Calculated properties

## rock salt GaN in Fm-3m, No. 225
HSE06 results
mean atomic volume: 9.3 Å³ per atom
measured: GaN (P63mc): volume = 11.52 Å³/atom (diffraction)